Computed values

honeycomb Na<sub>2</sub>IrO<sub>3</sub>; HSE06+D3 (remark: the highest polar mode's); ν<sub>TO</sub>(Γ): 604 cm-1
Ba<sub>4</sub>Ge<sub>3</sub>S<sub>9</sub>Cl<sub>2</sub> (P6<sub>3</sub>); r2SCAN; E<sub>coh</sub>: 4.33 eV atom⁻¹
Ag<sub>3</sub>VO<sub>4</sub> (C2/c); HSE06+D3; formation energy: -1.1 eV atom⁻¹
zinc-blende ZnSe (F-43m); r2SCAN+D4; second-order elastic constant C<sub>33</sub>: 91.8 GPa; second-order elastic constant C<sub>44</sub>: 41.8 GPa; second-order elastic constant C<sub>66</sub>: 41.8 GPa [measured: C44 = 44.1 GPa (cubic ZnS structure)]
argyrodite-type Ag<sub>7</sub>AsS<sub>6</sub>; r2SCANh; theoretical band gap: 1.5 eV
YbAgGe (P-62m); RPBE; atomic volume: 22 Å³/atom [measured: volume = 19.81 Å³/atom (diffraction)]
spinel ZnCr<sub>2</sub>S<sub>4</sub>; vdW-DF2; shear modulus (isotropic average): 39.2 GPa; isotropic Young's modulus: 100 GPa; orientation-averaged Poisson's ratio: 0.278; second-order elastic constant C<sub>11</sub>: 116 GPa; second-order elastic constant C<sub>12</sub>: 54.9 GPa; second-order elastic constant C<sub>13</sub>: 54.9 GPa
wurtzite BeO; HSE06+D3; length of lattice vector a: 2.666 Å; unit cell dimension c: 4.327 Å [measured: a = 2.7 Å (hP4)]
Hg<sub>3</sub>Se<sub>2</sub>Br<sub>2</sub> (C2/m); HSEsol; theoretical band gap: 2.3 eV [measured: band gap = 2.22 eV (direct)]
KTP-type TlTiO(PO<sub>4</sub>); revPBE+D3 (remark: D3 may have made this false); formation energy: -2.3 eV atom⁻¹
LiFePO<sub>4</sub> (Pnma); r2SCANh; length of lattice vector a: 10.269 Å; b lattice parameter: 5.982 Å; unit cell dimension c: 4.667 Å [measured: a = 10.316, b = 6.01, c = 4.699 Å (293 K, diffraction, on the paper's own axes)]
Ga4SnS7 (Pc); rev-vdW-DF2; theoretical minimum direct band gap: 2.43 eV [measured: band gap = 3.1 eV]
γ-CuTi-type TiAg; optB88-vdW; atomic volume: 17 Å³/atom [measured: TiAg (P4/mmm): volume = 17.17 Å³/atom (diffraction)]
FeB-type LaSi (Pnma); HSE06; length of lattice vector a: 8.366 Å; b lattice parameter: 4.054 Å; unit cell dimension c: 6.041 Å [measured: a = 8.392, b = 3.999, c = 6.062 Å (X-ray diffraction, on the paper's own axes)]
alpha-Bi<sub>2</sub>Mo<sub>3</sub>O<sub>12</sub>; MS2; formation energy: -1.8 eV atom⁻¹
CsCl-type CoAl; LAK (remark: in its own antiferromagnetic order); net magnetization: 0.0 μB per atom
Heusler Fe<sub>2</sub>MnSi; vdW-DF-cx; formation energy: -0.4 eV atom⁻¹
antifluorite K<sub>2</sub>Te; optB88-vdW; formation energy: -1.1 eV atom⁻¹
HgIn2Te4 (I-42m); PBE (remark: of the electrons alone, at long wavelengths); real part of the refractive index: 3.41; optical anisotropy Δn: 0.0790
cerussite (PbCO3) (Pnma); MS2; atomic volume: 13 Å³/atom [measured: volume = 13.50 Å³/atom (diffraction)]
ilmenite NiTiO<sub>3</sub>; HSE06+D3 (remark: D3 may have made this false); local spin moment on Ni: 1.70 Bohr magnetons [measured: ordered moment = 2.2 μB (trigonal, for Ni, 4.2 K)]
Zn<sub>2</sub>MoO<sub>4</sub>(TeO<sub>3</sub>) (P2<sub>1</sub>); PBE; atomic volume: 15 Å³/atom [measured: volume = 14.14 Å³/atom (293 K, diffraction)]
EuGa<sub>2</sub>Se<sub>4</sub> (Fddd); vdW-DF-cx; atomic volume: 25 Å³/atom [measured: volume = 26.18 Å³/atom (diffraction)]
half-Heusler TiNiSn; BLYP; second-order elastic constant C<sub>33</sub>: 190 GPa; second-order elastic constant C<sub>44</sub>: 58.0 GPa; second-order elastic constant C<sub>66</sub>: 58.0 GPa